DFT results

Buckingham (force field) run on TiO₂ (space group #180) finished: volume = 21 Å³/atom [expt.: TiO2 (P42/mnm): volume = 10.40 Å³/atom (diffraction)]
GFN1-xTB (tight binding) run on WSe₃ (space group #130) finished: volume = 26 Å³/atom